TlHg (1 1 0) surface in Pm$\bar{3}$m, 5.3 Å film; r2SCAN; calculated band gap: 0.00 eV
Zr2Ti2CuAg in Pm; r2SCAN; calculated band gap: 0.00 eV
AlCs$_2$F$_5$ in P4/mmm; MGGAC; calculated band gap: 7.25 eV
NiZrGe (0 0 1) surface in Pnma, 7.3 Å film; LDA; calculated band gap: 0.00 eV
Ni$_2$Hf$_2$Mg (1 0 0) surface in P4/mbm, 14.4 Å film; r2SCAN; calculated band gap: 0.00 eV
CrNa$_3$SiCO$_7$ in P2$_1$/m; PBEsol; calculated band gap: 1.68 eV
MnRuNiAl in F-43m, (110) surface, 6.2 Å film; PBEsol; calculated band gap: 0.00 eV
Au$_4$Pd$_3$ (0 1 0) surface in Immm, 7.9 Å film; HSE06; calculated band gap: 0.00 eV
RbCs$_2$I$_3$ in Immm; HSE06; calculated band gap: 4.81 eV
Mo$_4$WNb in Cmm2; r2SCAN; calculated band gap: 0.00 eV
scheelite-type CrSrO$_4$; r2SCAN; calculated band gap: 2.72 eV; vs observed: CrSrO4 (P21/c): band gap = 2.44 eV (powder, UV-visible diffuse reflectance)
ScCaSe$_2$ in P4/mmm; OFR2; calculated band gap: 0.00 eV
InZn$_2$Ba$_4$ (0001) surface in R$\bar{3}$m, 9.3 Å film; HISS; calculated band gap: 0.00 eV
HfY$_2$P$_3$ (1 1 0) surface in I4/mmm, 13.6 Å film; HSE03; calculated band gap: 0.00 eV
Y$_2$CaTe$_3$, thin film exposing the (010) face, about 9 Å thick, with Mg for the outermost Ca; HSE06; calculated band gap: 0.00 eV
ZnCaS$_2$ in Pmmn; r2SCAN+rVV10; calculated band gap: 2.69 eV
BiCaO$_3$ (0 1 0) surface in P2$_1$/c, 6.0 Å film; PBEsol; calculated band gap: 1.17 eV
W$_2$Ta in P2$_1$/m; AM05; calculated band gap: 0.00 eV
RuTa in Cmmm; PBEsol; calculated band gap: 0.00 eV
MnCo2Al3 in P4/mmm; HSE12s; calculated band gap: 0.00 eV
HgNa$_2$F$_4$ in C2/m; HSEsol; calculated band gap: 4.21 eV
AgTi, thin film exposing the (101) face, about 14 Å thick, with Cu for the outermost Ag; HSEsol; calculated band gap: 0.00 eV
Sn$_2$GeSe$_4$ in C2/m; HISS+SOC; calculated band gap: 0.00 eV
LaCO in C2/m; HSE06@PBE; calculated band gap: 4.68 eV
MgNaSb in P4/nmm; r2SCAN; calculated band gap: 1.49 eV
PtCaAs in P$\bar{6}$m2; r2SCAN+rVV10; calculated band gap: 0.00 eV; vs observed: PtCaAs (I41md): band gap = 0 eV (a metal, no gap)
Al$_3$ZnMg$_3$ (0001) surface in P6$_3$/m, 11.7 Å film; vdW-DF2; calculated band gap: 0.00 eV
CuAg$_5$Au$_6$ (0 0 1) surface in Immm, 6.1 Å film; LDA; calculated band gap: 0.00 eV
K2PdF4 in C2/m, (110) surface, 15.0 Å film; HSE06; calculated band gap: 4.16 eV
SnAuBa, thin film exposing the (100) face, about 10 Å thick (on the ordered crystal's own axes); HSE06; calculated band gap: 0.00 eV
ordered Ga$_{0.8}$Al$_{0.2}$P$_{0.2}$Sb$_{0.8}$ (11$\bar{2}$0) surface in R3m, 6.4 Å film; r2SCAN; calculated band gap: 0.38 eV
Ca2Cu2Sn in C2/c; PBEsol; calculated band gap: 0.00 eV